Compound & Symmetry & Method & Theoretical lowest direct bandgap [eV] & experimental value \\
\hline
ordered In0.5Ga0.5N & Pmc21 & HSE06@PBE & 1.409 & In0.5Ga0.5N (alloy, wurtzite, P63mc): band gap = 1.75 eV (film, 295 K, optical absorption) \\